First-principles data

KCaWNbO6 [No. 216], under 7.5 GPa by DFT-r2SCAN → cell length a 7.847 Å, crystallographic density Dx 6.211 g/cc, average distance from each atom to its closest neighbor 2.112 Å, minimum distance from W to its nearest neighbors 1.941 Å, maximum first-shell bond length around tungsten 1.941 Å, relative volume variation -3.326 %
L12 Fe3Pt by DFT-PBE → magnetic moment 2.1 μB per atom [observed: saturation moment per atom 2.15 μB]
ordered In0.4Al0.4Ga0.2N [No. 5] by DFT-PBEsol → average nearest-neighbor distance at the 4-coordinate N site 2.012 Å
Zr2CO [No. 123] by SevenNet-0 (machine-learned potential) → relative energy E_rel (reference: R-3m ordering) 101.5 meV atom⁻¹
ordered Ca0.75Sr0.25 [No. 221] by optB88-vdW → bulk elastic modulus 15 GPa
KBaZrNbO6 [F-43m], +1.6% biaxial strain in the (001) plane by DFT-PBEsol → calculated minimum vertical band gap 2.207 eV
ordered Ta0.6Nb0.4C [No. 166], +2% uniaxial strain parallel to [11-20] by DFT-PBEsol → cell length a 3.148 Å, unit-cell edge length c 38.32 Å, crystallographic density Dx 11.81 g/cc, average distance from each atom to its closest neighbor 2.214 Å, minimum distance from Nb to its nearest neighbors 2.216 Å, maximum first-shell bond length around niobium 2.246 Å
B2 NiMn [Pm-3m] by DFT-PBEsol → bulk elastic modulus 178 GPa